Computed values

Q: What does PBEsol give for orthorhombic Ni9CoFeMn [Amm2]?
A: The ΔEf is -0.05 eV atom⁻¹.

Q: What does PBEsol give for L12 PdNi3 [Pm-3m]?
A: The ΔEf is 0.03 eV atom⁻¹.

Task: estimate the PBE result for rhombohedral OsNbLi2Se6 [R3].
Answer: ΔEf -0.47 eV atom⁻¹

Task: estimate the MACE-MPA-0 (machine-learned potential) result for trigonal Nb5HfCN5 [P3m1].
Answer: ΔEf -1.03 eV atom⁻¹

Q: What does PET-MAD-S 1.6 (machine-learned potential) give for monoclinic AlInIr4B4 [C2/m] (remark: doubtful: it relaxed to a cell whose proportions differ from the given one's by over 8%)?
A: The ΔEf is -0.36 eV atom⁻¹.

Q: What does PBE+U give for monoclinic V2FePb2O8 [P21/m]?
A: The ΔEf is -2.04 eV atom⁻¹.

Task: estimate the revPBE result for triclinic Ge2BiSbTe5 [P1] (ordered P1 structure with 56% unlike-atom pairs) (remark: doubtful: it includes the strain energy of another functional's geometry).
Answer: ΔEf -0.07 eV atom⁻¹

Q: What does r2SCAN give for a sheet of SnCl5 (remark: doubtful: it includes the strain energy of another functional's geometry)?
A: The ΔEf is -0.42 eV atom⁻¹.

Q: What does PBEsol give for Co3S4 [Fd-3m]?
A: The ΔEf is -0.57 eV atom⁻¹.
In the lab, it shows a formation enthalpy of -0.5315 eV/atom (cubic, 298 K).

Q: What does r2SCAN give for orthorhombic In2Ru [Fddd]?
A: The ΔEf is -0.03 eV atom⁻¹.

Q: What does PBE+D3(BJ) give for Sn5CdO6 [Pmm2]?
A: The ΔEf is -1.26 eV atom⁻¹.

Task: estimate the PET-OMAD-S (machine-learned potential) result for trigonal Ga3InB2As6 [P3m1].
Answer: ΔEf 0.03 eV atom⁻¹

Task: estimate the RPBE result for orthorhombic SnGeHfSiO8 [Imm2] (remark: doubtful: it includes the strain energy of another functional's geometry).
Answer: ΔEf -2.03 eV atom⁻¹

Task: estimate the PBE result for trigonal In4PAsSb2 [P3m1].
Answer: ΔEf -0.14 eV atom⁻¹

Task: estimate the vdW-DF-C09 result for monoclinic AlGaO3 (remark: doubtful: it includes the strain energy of another functional's geometry).
Answer: ΔEf -2.64 eV atom⁻¹

Task: estimate the PBEsol result for hexagonal AuPt [P-6m2].
Answer: ΔEf 0.05 eV atom⁻¹

Q: What does PW91 give for tetragonal Ni7FeMn6 [P4/mmm] (remark: doubtful: it includes the strain energy of another functional's geometry)?
A: The ΔEf is -0.09 eV atom⁻¹.

Q: What does LAK give for FeCo2Ni [P4/mmm] (remark: doubtful: it includes the strain energy of another functional's geometry)?
A: The ΔEf is -0.07 eV atom⁻¹.

Q: What does PBEsol give for TiNb2N3 [C2/m]?
A: The ΔEf is -1.43 eV atom⁻¹.

Q: What does PBE give for rhombohedral Ta2LiNaSe6 [R3]?
A: The ΔEf is -0.73 eV atom⁻¹.

Task: estimate the r2SCAN result for tetragonal nickel oxide [P4/nmm] (remark: doubtful: it includes the strain energy of another functional's geometry).
Answer: ΔEf -0.70 eV atom⁻¹
Experimentally, NiO (Fm-3m) has a formation enthalpy of -239.7 kJ/mol, or -1.242 eV/atom (298.15 K).

Task: estimate the PBEsol result for a sheet of HfMoS4.
Answer: ΔEf -1.06 eV atom⁻¹

Q: What does PET-OMAD-S (machine-learned potential) give for hexagonal niobium carbide [P-6m2]?
A: The ΔEf is -0.25 eV atom⁻¹.
When NbC (Fm-3m) is measured, the formation enthalpy is -134.9 kJ/mol (298 K).

Task: estimate the revTPSS result for orthorhombic WTa5N6 [Pmm2] (remark: doubtful: it includes the strain energy of another functional's geometry).
Answer: ΔEf -1.04 eV atom⁻¹

Task: estimate the PBEsol result for monoclinic Ta3HfSi4 [Pm] (remark: doubtful: it includes the strain energy of another functional's geometry).
Answer: ΔEf -0.56 eV atom⁻¹

Q: What does PBEsol give for monoclinic TiNbO4 [Pc]?
A: The ΔEf is -2.86 eV atom⁻¹.

Q: What does LDA give for hexagonal SnSc2CdO6 [P-6m2]?
A: The ΔEf is -2.45 eV atom⁻¹.

Q: What does PET-OMAD-S (machine-learned potential) give for orthorhombic MoPAs [Cmc21]?
A: The ΔEf is -0.48 eV atom⁻¹.

Q: What does PBE give for PtMo2ReS8 [P3m1] (remark: doubtful: it includes the strain energy of another functional's geometry)?
A: The ΔEf is -0.43 eV atom⁻¹.

Task: estimate the PBE result for kagome Sn6Mn6Lu [P6/mmm].
Answer: ΔEf -0.12 eV atom⁻¹

Q: What does PET-MAD-S 1.6 (machine-learned potential) give for cubic niobium phosphide [Fm-3m]?
A: The ΔEf is -0.65 eV atom⁻¹.

Q: What does LDA give for LiAlO2 [Pna21] (remark: doubtful: it includes the strain energy of another functional's geometry)?
A: The ΔEf is -2.99 eV atom⁻¹.
As measured, LiAlO2 (P41212) has a formation enthalpy of -1188 kJ/mol (298.15 K, isoperibol solution calorimetry).